r2SCAN meta-GGA gives LiLa2FeO6 (R-3) (+1.2% isotropic strain within the (0001) plane) a lattice parameter along the a axis of 5.516 Å, a c lattice constant of 12.98 Å, a crystal density of 6.357 g/cm3, a mean nearest-neighbor separation of 1.993 Å, a shortest O nearest-neighbour distance of 1.853 Å and a maximum first-shell bond length around oxygen of 2.046 Å. DFT (PBEsol) predicts that Tl2SnCl6 (Fm-3m) (at 1 GPa) has a lattice parameter along the a axis of 9.725 Å, a crystal density of 5.345 g/cm3, a mean nearest-neighbor separation of 2.656 Å and a mean distance d_avg of the 12 nearest atoms from the Tl site of 3.438 Å. Measurements on Tl2SnCl6 (K2PtCl6 type, Fm-3m) at ambient pressure find a = 9.97 Å. DFT (PBE) predicts that Ti4Cr2CN (P-3m1) has a lattice parameter along the a axis of 2.960 Å, a c lattice constant of 13.56 Å, a crystal density of 5.188 g/cm3 and a mean nearest-neighbor separation of 2.259 Å. r2SCAN meta-GGA gives Hf4Ni7Ge6 (Im-3m) a lattice parameter along the a axis of 7.839 Å, a crystal density of 10.76 g/cm3, a mean nearest-neighbor separation of 2.516 Å, a shortest Ge nearest-neighbour distance of 2.434 Å and a maximum first-shell bond length around germanium of 2.476 Å. DFT (PBE) gives CoPdSi2 (P2_1) (+0.5% isotropic strain within the (001) plane) a lattice parameter along the a axis of 4.664 Å, a lattice parameter b of 4.687 Å, a c lattice constant of 4.624 Å, a crystal density of 7.284 g/cm3, a mean nearest-neighbor separation of 2.400 Å and a shortest Pd nearest-neighbour distance of 2.441 Å. r2SCAN meta-GGA gives Ru2CoNiSi8 (P2/m) a lattice parameter along the a axis of 6.545 Å, a lattice parameter b of 3.801 Å, a c lattice constant of 6.977 Å, a crystal density of 5.477 g/cm3, a mean nearest-neighbor separation of 2.314 Å and a conventional unit cell angle β of 108.0 °. DFT (PBE) gives ErNi4Sn6 (I-42m) a lattice parameter along the a axis of 6.792 Å and a c lattice constant of 9.430 Å. DFT (PBE) predicts that CrNbO4 (Cmmm) (spins ferromagnetic) has a lattice parameter along the a axis of 6.514 Å, a lattice parameter b of 6.630 Å, a c lattice constant of 3.056 Å, a crystal density of 5.257 g/cm3 and a mean nearest-neighbor separation of 1.993 Å. DFT (PBEsol) gives AgPd3Zn4 (R-3m) (at 4 GPa) a lattice parameter along the a axis of 5.621 Å, a c lattice constant of 12.27 Å, a crystal density of 10.22 g/cm3, a mean nearest-neighbor separation of 2.611 Å, a shortest Ag nearest-neighbour distance of 2.611 Å and a maximum first-shell bond length around silver of 2.810 Å. DFT (PBE) gives BaCaZr2O6 (P4/mmm) (under 3 GPa) a lattice parameter along the a axis of 4.161 Å, a c lattice constant of 8.317 Å, a crystal density of 5.258 g/cm3, a mean nearest-neighbor separation of 2.236 Å, a shortest O nearest-neighbour distance of 2.032 Å and a maximum first-shell bond length around oxygen of 2.126 Å. PBE+D3(BJ) gives Pt3SSe5 (P3m1) (+2% isotropic strain within the (0001) plane) a lattice parameter along the a axis of 3.816 Å, a c lattice constant of 13.93 Å, a crystal density of 9.571 g/cm3, a mean nearest-neighbor separation of 2.519 Å, a shortest Se nearest-neighbour distance of 2.525 Å and a maximum first-shell bond length around selenium of 2.536 Å. DFT (PBEsol) gives CoAgCuAl (I-4m2) (+1% isotropic strain within the (001) plane) a lattice parameter along the a axis of 3.696 Å, a c lattice constant of 7.662 Å, a crystal density of 8.166 g/cm3, a mean nearest-neighbor separation of 2.613 Å, a shortest Ag nearest-neighbour distance of 2.613 Å and a maximum first-shell bond length around silver of 2.662 Å. DFT (PBEsol) gives B2 ruthenium aluminide (+0.75% isotropic strain within the (111) plane) a lattice parameter along the a axis of 2.986 Å, a crystal density of 7.986 g/cm3, a mean nearest-neighbor separation of 2.565 Å, a shortest Al nearest-neighbour distance of 2.565 Å, a maximum first-shell bond length around aluminum of 2.593 Å and an out-of-plane strain normal to (111) of -0.463 %. In experiments on unstrained RuAl (Pm-3m), a = 2.992 Å (quoted from Fleischer et al.). In experiments on unstrained RuAl (B2, Pm-3m), the density is 7.95 g/cm³. DFT (PBEsol) predicts that PdPtSi2 (P2_1/m) has a lattice parameter along the a axis of 5.543 Å, a lattice parameter b of 3.555 Å, a c lattice constant of 5.978 Å, a crystal density of 10.08 g/cm3, a mean nearest-neighbor separation of 2.425 Å and a conventional unit cell angle β of 90.12 °. DFT (PBEsol) gives Bi2RuFeO6 (R3) (+3% isotropic strain within the (0001) plane) a lattice parameter along the a axis of 5.787 Å, a c lattice constant of 12.65 Å, a crystal density of 9.111 g/cm3, a mean nearest-neighbor separation of 2.100 Å, a shortest Ru nearest-neighbour distance of 2.040 Å and a maximum first-shell bond length around ruthenium of 2.041 Å. DFT (PBEsol) predicts that Co3NiSi4 (R3) (under 6 GPa) has a lattice parameter along the a axis of 6.165 Å, a c lattice constant of 7.587 Å, a crystal density of 6.938 g/cm3, a mean nearest-neighbor separation of 2.290 Å, a shortest Ni nearest-neighbour distance of 2.313 Å and a maximum first-shell bond length around nickel of 2.688 Å. PBE+U predicts that Eu3Ni3Sb4 (I-43d) has a lattice parameter along the a axis of 9.790 Å. DFT (PBE) gives Pt2GeSi (Pmn21) (-1% biaxial strain in the (010) plane) a lattice parameter along the a axis of 3.616 Å, a lattice parameter b of 5.867 Å, a c lattice constant of 6.032 Å, a crystal density of 12.74 g/cm3, a mean nearest-neighbor separation of 2.488 Å and a shortest Ge nearest-neighbour distance of 2.531 Å. r2SCAN meta-GGA predicts that In3AsSb2 (I-4m2) has a lattice parameter along the a axis of 4.539 Å, a c lattice constant of 19.18 Å, a crystal density of 5.570 g/cm3 and a mean nearest-neighbor separation of 2.757 Å. DFT (PBEsol) predicts that gallium(III) selenide (Ga2Se3) (R-3c) has a lattice parameter along the a axis of 6.484 Å, a c lattice constant of 17.53 Å, a crystal density of 5.877 g/cm3, a mean nearest-neighbor separation of 2.526 Å, a shortest Ga nearest-neighbour distance of 2.526 Å and a maximum first-shell bond length around gallium of 2.669 Å. DFT (PBEsol) predicts that Cd3In (Immm) (+1.6% uniaxial strain along [100]) has a lattice parameter along the a axis of 2.972 Å, a lattice parameter b of 5.533 Å, a c lattice constant of 11.04 Å, a crystal density of 8.270 g/cm3, a mean nearest-neighbor separation of 2.972 Å and a shortest In nearest-neighbour distance of 2.972 Å. DFT (PBEsol) gives ordered Sn0.5Ge0.25Si0.25 (Pmm2) (-1.5% isotropic strain within the (001) plane) a lattice parameter along the a axis of 4.166 Å, a lattice parameter b of 4.221 Å, a c lattice constant of 6.168 Å, a crystal density of 5.176 g/cm3, a mean nearest-neighbor separation of 2.534 Å and a shortest Sn nearest-neighbour distance of 2.584 Å. r2SCAN meta-GGA gives ZrTiVN3 (P3m1) (uniaxially strained by -0.8% along [1-100]) a lattice parameter along the a axis of 3.050 Å, a c lattice constant of 7.441 Å, a crystal density of 6.396 g/cm3, a mean nearest-neighbor separation of 2.127 Å, a shortest N nearest-neighbour distance of 2.091 Å and a maximum first-shell bond length around nitrogen of 2.253 Å. DFT (PBEsol) predicts that beta-silicon nitride (P6_3/m) (+0.8% isotropic strain within the (11-20) plane) has a lattice parameter along the a axis of 7.659 Å, a c lattice constant of 2.934 Å, a crystal density of 3.148 g/cm3, a mean nearest-neighbor separation of 1.740 Å, a shortest N nearest-neighbour distance of 1.735 Å and a maximum first-shell bond length around nitrogen of 1.750 Å. In experiments on unstrained Si3N4 (P63/m), a = 7.607, c = 2.911 Å. In experiments on unstrained Si3N4 (β, P63/m), the density is 3.1 g/cm³ (ceramic, hot-pressed).